Simulation summary

Crystal; Space group; Case; Theory; Remark; Highest optical phonon frequency at Γ [cm-1]; measured
C2K2MgO6; R-3m; -; PBEsol; without LO-TO splitting; 1434; -
Cr2MnMo3V6; Cmmm; [010] axis strained uniaxially by +2.4%; PET-OMat-S (machine-learned potential); without LO-TO splitting; 316; -
Li2STe3Tl2; C2; (001) in-plane biaxial strain of -1%; PBEsol; without LO-TO splitting; 400; -
F2Xe; I4/mmm; under an applied pressure of 4 GPa; r2SCAN+D3(BJ); without LO-TO splitting; 501; -
FeTi4; I4/m; -; PBEsol; without LO-TO splitting; 284; -
CCdN2; I-42d; (100) in-plane biaxial strain of -1.5%; HSE06; without LO-TO splitting; 2106; -
ZrSnS2Te2; P3m1; -; rVV10; without LO-TO splitting; 282; -
CV2; P-3m1; [11-20] axis strained uniaxially by +1.2%; GFN1-xTB (tight binding); without LO-TO splitting; 425; -
CdHg2MgTe4; Pm; -; PBEsol+D3(BJ); without LO-TO splitting; 276; -
B20 NiSi; -; -; PBEsol; without LO-TO splitting; 383; NiSi (Pnma): highest zone-centre phonon 398 cm⁻¹ (film, Raman scattering at room temperature)
S; Cmcm; -; HSE06+D3; without LO-TO splitting; 771; S (Fddd): highest zone-centre phonon 476.8 cm⁻¹ (vibrational spectroscopy below 20 K)
CaF6Pd; R-3; -; PET-OMAD-S (machine-learned potential); without LO-TO splitting; 578; -
YZnNiPb2; I-4m2; -; r2SCAN; without LO-TO splitting; 174; -
At2KRbSe6; R3; -; PET-MAD-S 1.6 (machine-learned potential); without LO-TO splitting; 269; -
InO4W; Cmmm; -; PBEsol; without LO-TO splitting; 786; -
AuCu4Zr; F-43m; -; PET-MAD-S 1.6 (machine-learned potential); without LO-TO splitting; 337; -
Ni4O8SiSn; F-43m; under an applied pressure of 8 GPa; HSE06; without LO-TO splitting; 828; -
AgO2Y2; I4/mmm; -; PBEsol; without LO-TO splitting; 524; -
CaIn4Zn2; I4/mmm; -; PBEsol; without LO-TO splitting; 219; -
BaFeRhP2; I-4m2; -0.5% uniaxial strain along [001]; PET-OMat-S (machine-learned potential); without LO-TO splitting; 384; -
Lu2SSi; R-3m; -; PBEsol; without LO-TO splitting; 345; -
C3MoTiW; P-6; -; PET-OMat-S (machine-learned potential); without LO-TO splitting; 645; -
Ga2SSe; R3m; [1-100] axis strained uniaxially by +1%; SevenNet-l3i5+D3(BJ) (machine-learned potential); without LO-TO splitting; 312; unstrained GaSe0.5S0.5 (alloy, layered hexagonal, P63/mmc): highest zone-centre phonon 340 cm⁻¹ (Raman spectroscopy)
CdPbSeTe; P3m1; -; PBEsol; without LO-TO splitting; 156; -
Br2I2Sn; C2/c; -; LDA; without LO-TO splitting; 248; -
pyroxene-type BiGaO3; -; [001] axis strained uniaxially by +1.2%; PBEsol; without LO-TO splitting; 703; -
Cd2Se3Sn2Te; Pm; -; r2SCAN; without LO-TO splitting; 155; -
CdHgO2; R-3m; -; PBEsol; without LO-TO splitting; 634; -
Ni2TaW3; Fmm2; -; HISS; without LO-TO splitting; 372; -
AgInTe2; I-42d; (100) in-plane biaxial strain of -1.6%; PBEsol; without LO-TO splitting; 167; unstrained AgInTe2 (I-42d): highest zone-centre phonon 168 cm⁻¹ (far-infrared reflectivity)
HfTiN2S; I4mm; -1% biaxial strain in the (001) plane; LC-ωPBE+SOC; without LO-TO splitting; 726; -
Ba2TaSnO6; P4/mmm; -; MACE-MPA-0 (machine-learned potential); without LO-TO splitting; 554; -